Q: What does PBE+D3(BJ) give for CuIn [Pm-3m]?
A: The calculated bandgap energy is 0.00 eV.

Task: estimate the DFT-PBEsol result for Ga2MgGeN4 [Pmm2] (+2% (001) biaxial strain, out-of-plane dimension fixed).
Answer: calculated bandgap energy 0.77 eV

Q: What does PW91 give for Si4GeC3 [P-43m]?
A: The calculated bandgap energy is 0.00 eV.

Experimentally, NiPS3 (C2/m) has an optical gap of 1.8 eV (roughly, the onset of absorption above weak d–d peaks, between 10 and 400 K, by spectroscopic ellipsometry, on a single crystal).
Task: estimate the hybrid DFT (HSE06) result for NiPS3 [C2/m] ((001) in-plane biaxial strain of +0.5%).
Answer: calculated bandgap energy 2.63 eV

Task: estimate the GW (G0W0@PBE) result for GaInS2 [P-6m2].
Answer: calculated bandgap energy 1.88 eV

Q: What does HSE06@PBE give for Ga4ZnCdO8 [F-43m] (under an applied pressure of 10 GPa)?
A: The calculated bandgap energy is 3.94 eV.

Task: estimate the DFT-PBEsol result for CsCl-type AgLi (uniaxially strained by -2% along [110]).
Answer: calculated bandgap energy 0.00 eV

Task: estimate the DFT (LDA) result for GaAlAs2 [Cm] (+0.8% uniaxial strain along [100]).
Answer: calculated bandgap energy 0.90 eV

Q: What does DFT-PBE give for 2H delafossite AlCuO2?
A: The calculated bandgap energy is 1.82 eV.

Task: estimate the DFT-PBE result for GeSi2N4 [Pm] (uniaxially strained by +1.6% along [001]).
Answer: calculated bandgap energy 3.68 eV

Task: estimate the B3PW91 result for rhombohedral KNbO3 [R3m].
Answer: calculated bandgap energy 3.70 eV

Q: What does DFT-PBEsol give for L10 PdPt [P4/mmm] ((001) in-plane biaxial strain of -1.5%)?
A: The calculated bandgap energy is 0.00 eV.